## GeO2 (C2)
r²SCAN results
volume per atom: 17 Å^3/atom
experiment: GeO2 (P42/mnm): volume 9.21 Å³/atom (diffraction)

## ScAgGaSn (Pmmm)
r²SCAN results
dNN(Ag–Sn): 3.00 Å
dNN(Sc–Ga): 3.00 Å

## Mg2TaVO6 (P2_1/m)
r2SCAN+U shifted to the HSE06 gap results
long-wavelength refractive index: 2.06
optical permittivity ε_opt: 4.26
optical constant n at 589 nm: 2.12
static electronic birefringence: 0.065
birefringence at 589 nm: 0.082
Abbe number: 23

## Y4Au5Zn3 (Pm)
r²SCAN results
DOS at the Fermi level: 0.57 per eV per atom

## PaMo4O12 (I4/mmm)
HSE results
theoretical band-gap energy: 0.0 eV

## V2FeSi (Ama2)
r²SCAN results
V 3d PDOS per atom integrated over occupied states: 4.1
occupied V 3d band center relative to the Fermi level: -2.10 eV
Fe 3d PDOS per atom integrated over occupied states: 6.9
occupied Fe 3d band center relative to the Fermi level: -2.60 eV
Si 3p PDOS per atom integrated over occupied states: 3.2
occupied Si 3p band center relative to the Fermi level: -4.17 eV

## Mo (Pm-3n)
r²SCAN results
ħω_p: 4.70 eV
Fermi velocity vF (rms): 5.31 ×10⁵ m/s
ρλ: 12.6 ×10⁻¹⁶ Ω m²
experiment: Mo (Im-3m): plasma energy 7.2 eV (295 K, Drude fit), product of resistivity and mean free path 6.2 10⁻¹⁶ Ω m² (film, 295 K, by Fuchs' model, Fuchs-Sondheimer fit of resistivity against thickness)

## LiSb2F7 (Pnma)
r2SCAN+rVV10 results
mh* along b: 1.1 m₀
mh* along c: 7.4 m₀
mh* (∥ a): 7.7 m₀

## BiSb2 (Cm), 121Sb Mössbauer spectrum
r2SCAN+rVV10 results
average Mössbauer isomer shift (IS) referenced to InSb: -2.42 mm/s

## SrAg3Ti4O12 (Im-3)
r²SCAN results
Pugh's ratio B/G: 1.89
speed of sound (longitudinal): 7.70 km/s
transverse elastic wave velocity vt: 4.28 km/s
vm: 4.77 km/s
Debye temperature θD: 638 K
theoretical minimum κL: 1.8 W/(m·K)

## ThRuAsN (P4/nmm)
r²SCAN results
R(450 nm): 40 %
R(550 nm): 43 %
R(633 nm): 49 %
R(650 nm): 50 %

## Ga5AlSn (P4/mmm)
r²SCAN results
theoretical band gap with SOC: 0.00 eV

## Na4LiOsO6 (C2/m)
r²SCAN results
energy above the hull (EAH): 7 meV atom⁻¹
cohesive energy Ec: 4.25 eV/atom
theoretical density: 4.72 g/cm^3
E_form (SOC): -1.662 eV/atom

## MgNi3Ga2 (P6/mmm)
r²SCAN results
absorption cross section per unit volume of a small sphere in water from 400 to 700 nm: 23 μm²/μm³
absorption cross section per unit volume of a small sphere in water from 700 to 1350 nm: 4.1 μm²/μm³

## Tb2Mn3Cu9P7 (P-6)
r²SCAN results
product of resistivity and electron mean free path along the least favourable axis: 217 ×10⁻¹⁶ Ω m²
transport spin polarization: -7 %

## Sr2Mg12Ga7 (P-3)
r²SCAN results
mean Bader basin volume V_Bader of Sr: 21.2 Å3
mean Bader basin volume V_Bader of Mg: 8.6 Å3
mean Bader basin volume V_Bader of Ga: 46.9 Å3

## La4Pt3Ga (Pmm2)
r²SCAN results
absorption cross section per unit volume of a small sphere in water from 400 to 700 nm: 19 μm²/μm³
absorption cross section per unit volume of a small sphere in water from 700 to 1350 nm: 7.0 μm²/μm³

## Y2NiRhGa4 (Amm2)
r²SCAN results
product of resistivity and electron mean free path along the least favourable axis: 26.3 ×10⁻¹⁶ Ω m²

## CeTl2Sn (P4/mmm)
r²SCAN results
density of states at the Fermi energy including spin-orbit interaction: 0.78 per eV per atom

## BaSr4Al9 (R-3m)
r²SCAN results
ħω_p: 3.04 eV
Fermi velocity vF (rms): 4.62 ×10⁵ m/s
ρλ: 26.5 ×10⁻¹⁶ Ω m²
ωp,min: 1.61 eV
maximum plasma energy ħω_p: 3.55 eV
ρλ along the most favorable axis: 20.3 ×10⁻¹⁶ Ω m²

## K3Li2IO6 (C2/m)
HSE results
theoretical min. direct gap: 4.04 eV
theoretical band gap with SOC: 3.93 eV
theoretical smallest direct gap including spin–orbit coupling (SOC): 4.05 eV

## V12MoSn3 (Pmmm)
r²SCAN results
mean atoms-in-molecules (AIM) charge on V: 0.41 e
mean atoms-in-molecules (AIM) charge on Mo: -1.28 e
mean atoms-in-molecules (AIM) charge on Sn: -1.22 e

## CmFeC2 (Amm2)
r²SCAN results
C 2p PDOS per atom integrated over occupied states: 3.2
occupied C 2p band center relative to the Fermi level: -5.02 eV

## PbSiTe3 (C2/m)
r2SCAN+rVV10 results
mean Bader basin volume V_Bader of Pb: 32.6 Å3
mean Bader basin volume V_Bader of Si: 15.9 Å3
mean Bader basin volume V_Bader of Te: 40.9 Å3